Computed values

CaInO6I [P312]; r2SCAN+D3(BJ)-ATM; average electron effective mass: 0.48 m0
In₆GaAs₃Sb₄ [Cm]; SOGGA; cell volume per atom: 30.5 Å³ per atom
InGaAl6N8 [P3m1]; r2SCAN meta-GGA; calculated band-gap energy: 1.55 eV
HfIrCo₄ [F4̄3m]; GGA-PBEsol; heat of formation: -0.29 eV per atom
HfZrCuIn [I4/mmm], at a pressure of 15 GPa; r2SCAN meta-GGA (remark: without LO-TO splitting); highest optical phonon frequency at Γ: 243 cm^-1
ordered In₀.₅Ga₀.₅N [Cm]; HSE06 hybrid DFT (remark: doubtful: it includes the strain energy of another functional's geometry); mixing energy relative to InN and GaN in the P63mc structure: 59.79 meV per atom
CuAuSn [I4/mmm], +0.5% equibiaxial strain in (001); PET-OMAD-S (machine-learned potential); E_strained − E_unstrained: 0.371 meV per atom; mean in-plane stress (negative in compression): 0.636 GPa
NiIn [P6/mmm], using the CuIn cell parameters; r2SCAN meta-GGA (remark: without LO-TO splitting); highest optical phonon frequency at Γ: 214 cm^-1
BaMoPO₆ [P312]; r2SCAN meta-GGA (remark: not the ground state; doubtful); hole effective mass (harmonic mean over directions): 2.648 m0
NiRu₂Al₃ [P3̄m1]; GGA-PBEsol; resistivity ρ at 300 K: 3.8 μΩ-cm
MgY₂ZrN₄ [I4̄2m]; MACE-MPA-0 (machine-learned potential); cell volume per atom: 16.6 Å³ per atom
PtTe [R-3m], +1.6% biaxial strain in the (0001) plane; HISS; calculated band-gap energy: 0.00 eV [experiment: unstrained PtTe (R-3m): band gap 0 eV (a metal, no gap)]